Within r2SCAN, Cu3Sn in Pm-3m is found to have a density of states at the Fermi level of 0.27 per eV per atom.
P2TeS8 in C2/m, #12 was studied in r2SCAN+rVV10, where its effective mass of holes at 2° to the c-axis equals 1.4 m_e, its mh at 2° to the (100) plane normal equals 4.1 m_e and its mh* along b equals 9.1 m_e.
Within r2SCAN, GdP5 in P2_1/m, #11 is found to have a compression modulus of 67 GPa.
Within r2SCAN+U, BaEr2CuO5 in Pnma is found to have an atomic volume of 13 Å³ per atom. Measurements on BaEr2CuO5 (Pnma) find a volume of 13.40 Å³/atom (diffraction).
AgUSe3 in R-3, #148 was studied in r2SCAN+rVV10, where its ΔE_hull equals 59 meV/atom, its cohesion energy equals 4.37 eV atom⁻¹, its D_calc equals 7.33 g/cm^3 and its formation energy with SOC equals -0.937 eV atom⁻¹.
Tl2HCl3 in P-1, #2 was studied in r2SCAN+rVV10, where its ΔE_hull equals 40 meV/atom, its cohesion energy equals 2.81 eV atom⁻¹, its D_calc equals 5.13 g/cm^3 and its formation energy with SOC equals -0.925 eV atom⁻¹.
Pu2Tc2Ge2C in C2/m, #12 was studied in r2SCAN, where its resistivity–mean free path product along the worst axis equals 35.8 ×10⁻¹⁶ Ω m².
Within r2SCAN+rVV10, Rb3AlBi2 in Ibam, #72 is found to have an occupied Bi 6p band center relative to the valence band maximum of -1.24 eV.
Within r2SCAN+U, K8Co3O8 in C2/m is found to have a magnetic polarization J of 0.33 T.
Hf4GaC2Se in P-6m2, #187 was studied in r2SCAN, where its optical dielectric constant (real part, 633 nm) equals 1.8 and its imaginary part of the dielectric function at 633 nm equals 18.
KMgCo2Cl8 in P-1 was studied in r2SCAN+U+rVV10, where its separation of the two highest valence bands in the VBM spin channel equals 0.11 eV.
Within r2SCAN, Ca4MgB3N6 in Im-3m, #229 is found to have an absorptive part of the interband relative permittivity at 0.5 eV of 13, an absorptive part of the interband relative permittivity at 0.75 eV of 8.3, an absorptive part of the interband relative permittivity at 1 eV of 2.3, an absorptive part of the interband relative permittivity at 1.25 eV of 1.4, an absorptive part of the interband relative permittivity at 1.5 eV of 1.0 and an absorptive part of the interband relative permittivity at 2 eV of 0.31.